Simulation summary

1. GaAl5PAs5 [P3m1]: hybrid DFT (HSE06) calculated E_g^dir 2.157 eV
2. monoclinic Y5InN6 (yttrium indium nitride) [P2/m, monoclinic], +2.4% (010) biaxial strain: GW (G0W0@r²SCAN) calculated E_g^dir 1.232 eV
3. monoclinic AlBiSe (aluminum bismuth selenide) [P21/m, monoclinic]: DFT (LDA) calculated E_g^dir 0.663 eV
4. B3 beryllium sulphide, [110] axis strained uniaxially by -2%: DFT (LDA) calculated E_g^dir 5.213 eV
5. monoclinic AgSeO3 [P21/m, monoclinic], in the AgTeO3 lattice: HSEsol calculated E_g^dir 2.339 eV
6. K4GaBr5 [I4]: hybrid DFT (HSE06) calculated E_g^dir 4.350 eV
7. rhombohedral AcRhH6 (actinium rhodium hydride) [R-3m, rhombohedral], -2% (0001) biaxial strain: sX-LDA calculated E_g^dir 2.801 eV, energy difference ΔE with respect to the unstrained lattice 4.284 meV per atom, average in-plane stress (tensile positive) -3.383 GPa
8. monoclinic Hg4Mg2Se5S [Cm, monoclinic], +0.75% (100) biaxial strain: ωB97X calculated E_g^dir 5.296 eV
9. monoclinic Ga3GeCN3 [Pm, monoclinic], in the Ga3SiCN3 lattice: mBEEF calculated E_g^dir 2.629 eV
10. monoclinic TCNE (C6N4) [P21/c, monoclinic], at p = 2 GPa: optB88-vdW calculated E_g^dir 1.926 eV
11. tetragonal Sc3Cu3SiSe8 [P-4, tetragonal], -2.4% (001) biaxial strain: DFT (PBEsol) calculated E_g^dir 1.367 eV
12. BaLaS2F [P4/nmm], -1% biaxial strain in the (100) plane: hybrid DFT (HSE06) calculated E_g^dir 1.251 eV, energy difference ΔE with respect to the unstrained lattice 1.637 meV per atom, average in-plane stress (tensile positive) -1.010 GPa
13. LiC2Se2 [C2/m]: DD-PBE0 calculated E_g^dir 1.768 eV
14. trigonal KAgHfF6 (potassium silver hafnium fluoride) [P312, trigonal]: hybrid DFT (HSE06) calculated E_g^dir 5.420 eV, G_VRH 8.35 GPa, Young's modulus (Voigt–Reuss–Hill average) 22.07 GPa, elastic modulus C11 43.20 GPa, elastic modulus C12 27.29 GPa, elastic modulus C13 13.18 GPa
15. Ac2Lu2Te5S [Cm]: r²SCANh calculated E_g^dir 1.498 eV
16. monoclinic ordered Ba0.25Sr0.5Ca0.25Te [P2/m, monoclinic]: r²SCAN+SOC calculated E_g^dir 1.775 eV
17. In4GaN5 [I-4]: hybrid DFT (HSE06) calculated E_g^dir 0.901 eV, hole effective mass m_h* harmonically averaged over directions 0.214 mₑ [measured: Ga0.2In0.8N (alloy, P63mc): band gap = 0.98 eV (film, 10 K, photoluminescence)]
18. hexagonal LaHAt2 [P63/mmc, hexagonal]: HSE06+D3 calculated E_g^dir 3.674 eV
19. trigonal AcF2I [P-3m1, trigonal], [1-100] axis strained uniaxially by -1.6%: HSE06+D3(BJ) calculated E_g^dir 5.271 eV, energy difference ΔE with respect to the unstrained lattice 1.712 meV per atom, σ (uniaxial, tension positive) -1.497 GPa
20. monoclinic Cs2LaBiTe4 (cesium lanthanum bismuth telluride) [P2/m, monoclinic]: hybrid DFT (HSE06) calculated E_g^dir 2.207 eV
21. β-mercuric sulfide, [110], [001] shear strain component = +1.2%: hybrid DFT (HSE06) calculated E_g^dir 0.337 eV [measured: HgS (F-43m): optical gap = 0.54 eV (film, absorption edge from transmission and reflection)]
22. AuAgF6 [R-3]: HISS calculated E_g^dir 3.487 eV
23. cubic Ca2RuH6 (calcium ruthenium hydride) [Fm-3m, cubic]: GW (G0W0@PBE) calculated E_g^dir 3.861 eV
24. tetragonal NaLi2VO4 (sodium lithium vanadium oxide) [I-42m, tetragonal]: hybrid DFT (HSE06) calculated E_g^dir 5.550 eV
25. rhombohedral calcium dibromide (CaBr2) [R-3m, rhombohedral], in the CaCl2 lattice: r²SCAN+D3(BJ) calculated E_g^dir 5.095 eV
26. monoclinic InBiSb2S6 [Cm, monoclinic]: HSE06+D3(BJ) calculated E_g^dir 1.674 eV
27. rhombohedral ZnLuPO [R-3m, rhombohedral], [1-100] axis strained uniaxially by -1.6%: r²SCAN0 calculated E_g^dir 2.532 eV
28. Be5Pt [F-43m], -3.6% biaxial strain in the (001) plane: DFT (LDA) (remark: doubtful: the gap is so narrow that the bands may be crossed or inverted) calculated E_g^dir 0.705 eV
29. orthorhombic AlB2N3 [Imm2, orthorhombic], under uniaxial strain of -1.5% in the [010] direction, other dimensions fixed: hybrid DFT (HSE06) calculated E_g^dir 4.896 eV
30. trigonal YSc3In2N6 (yttrium scandium indium nitride) [P3m1, trigonal], +1.5% (10-10) biaxial strain: optB86b-vdW calculated E_g^dir 0.905 eV
31. monoclinic BiSbTe5 [Cm, monoclinic], [010] axis strained uniaxially by -2%: DD-r²SCANH calculated E_g^dir 0.951 eV
32. monoclinic PO2 [C2, monoclinic]: DSH calculated E_g^dir 6.710 eV